Computed values

1. HfSnS2Se2 (Cm), -3% uniaxial strain along [001]: HSE06+D3(BJ) calculated smallest direct gap 0.985 eV, energy relative to the unstrained cell 7.015 meV/atom, uniaxial stress, positive in tension -3.240 GPa
2. CsTlZrF₆ (P312): AM05 (remark: doubtful: it includes the strain energy of another functional's geometry) formation energy -3.12 eV per atom
3. Cu₂HgSnS₄ (I4̄2m), ε = -2.4% along [100], all other strain components zero: TPSSh calculated band gap 0.46 eV; vs measured: unstrained Cu2HgSnS4 (I-42m): band gap 0.83 eV (powder, UV/Vis/NIR diffuse reflectance)
4. Li2AuCu3 (P4/mmm): DFT (PBEsol) volume 13.0 Å³ per atom
5. CuInAl₃GaO₈ (R3m), -0.5% isotropic strain within the (0001) plane: DFT (r2SCAN) (remark: without LO-TO splitting) highest zone-center phonon 788 cm⁻¹
6. Sr2YLuAg2Se6 (Cm): WC electron effective mass 0.39 electron masses
7. Li₃Nb₂BiO₉ (P3̄m1): optB88-vdW calculated band gap 0.66 eV
8. CaBeSbH (P3m1): r2SCAN0 calculated smallest direct gap 3.325 eV
9. RbCa2Cl5 (Immm): hybrid DFT (HSE06) longest distance from Ca to its first shell of neighbours 2.882 Å
10. Sc₂S₃ (P2₁/m): hybrid DFT (HSE06) calculated band gap 2.38 eV; vs measured: Sc2S3 (Fddd): band gap 2.53 eV (powder, diffuse reflection spectroscopy)
11. NaMgSbO₄ (I4̄), pressure: 20 GPa: DFT (r2SCAN) volume 11.2 Å³ per atom
12. Mn₂SiMoC₄ (P3m1): hybrid DFT (HSE06) formation energy 0.49 eV per atom
13. Cu₃N (P6₃22): DFT (PBEsol) (remark: without LO-TO splitting) highest zone-center phonon 523 cm⁻¹; vs measured: Cu3N (cubic anti-ReO3, Pm-3m): highest zone-centre phonon 629.1 cm⁻¹ (film, FTIR reflectivity and transmissivity)
14. CaPbGa₂O₅ (Cm): TM (remark: doubtful: the cell isn't fully relaxed) electron effective mass 0.35 electron masses
15. Ag₂AuTlTiSe₄ (P4̄2m): TPSS volume 29.0 Å³ per atom
16. Ag₂CdGeS₃Se (Cm): DFT (PBEsol) lowest optical phonon at the zone centre (negative if imaginary) 31.19 cm⁻¹
17. SrTe (P6₃/mmc): PET-MAD-S 1.6 (machine-learned potential) volume 38.0 Å³ per atom
18. YPd₂Sn (Fm3̄m): PET-MAD-S 1.6 (machine-learned potential) (remark: without LO-TO splitting) highest zone-center phonon 168 cm⁻¹
19. Bi₃SbS₄Br₄ (P1): B1WC calculated band gap 2.21 eV
20. CsRbHgGeSe₄ (I4̄): hybrid DFT (HSE06) (remark: doubtful: it includes the strain energy of another functional's geometry) energy of mixing from Rb2HgGeSe4 and Cs2HgGeSe4 in the I-4 structure 11.46 meV/atom
21. Pd₈Al (I4/mmm): optPBE-vdW volume 15.2 Å³ per atom
22. Rb₂NaInI₂Cl₂ (P2/m): HSEsol elastic Debye temperature 136.2 K
23. InAlN₂ (P3m1), -0.5% isotropic strain within the (112̄0) plane: GW (G0W0 from r2SCAN) calculated band gap 2.20 eV; vs measured: Al0.5In0.5N (alloy, wurtzite, P63mc): optical gap 2.56 eV (film, sputtered on sapphire, degenerate n-type 10^20-10^21 cm-3, Burstein-Moss shifted)
24. CaPdO₃ (C2/m): r2SCAN+D3(BJ)-ATM (remark: doubtful) hole mass (harmonic mean over directions) 2.394 m_e
25. Li₂MnSnSe₄ (I4̄), -1.5% isotropic strain within the (001) plane: DFT (PBEsol) magnetic moment 0.00 μB per atom
26. CsRhSe₂ (P3̄m1): hybrid DFT (HSE06) calculated smallest direct gap 2.141 eV
27. AgBiOSe (P4/nmm), -1.5% isotropic strain within the (110) plane: MN12-SX calculated band gap 1.16 eV; vs measured: unstrained AgBiOSe (P4/nmm): band gap 0.95 eV (powder, diffuse reflectance)
28. Mg₂Ti₄CN (P3̄m1): MACE-MPA-0 (machine-learned potential) formation energy -0.73 eV per atom
29. Zr3TaC2N2 (R-3m), -1.5% biaxial strain in the (0001) plane: PET-OMat-S (machine-learned potential) energy relative to the unstrained cell 7.882 meV/atom, mean in-plane stress, positive in tension -7.090 GPa
30. Ba₂SeH₂ (I4/mmm): DFT (PBEsol) hole mass (harmonic mean over directions) 1.508 m_e, shear modulus (Hill average) 18.52 GPa, Young's modulus (Hill average) 47.79 GPa, elastic constant C11 79.82 GPa, elastic constant C12 15.28 GPa
31. Ni5Al3 (Cmmm), +1% biaxial strain in the (100) plane: DFT (r2SCAN) lattice constant a 6.496 Å, lattice constant b 7.465 Å, lattice constant c 3.763 Å, density 6.815 g/cm³, mean distance to the nearest neighbour 2.429 Å, shortest distance from Ni to its first shell of neighbours 2.375 Å; vs measured: unstrained Ni5Al3 (Cmmm): density 6.7 g/cm³
32. W₅S₆Se₄ (Cm): r2SCAN+D3(BJ) (remark: doubtful) electron effective mass 0.56 electron masses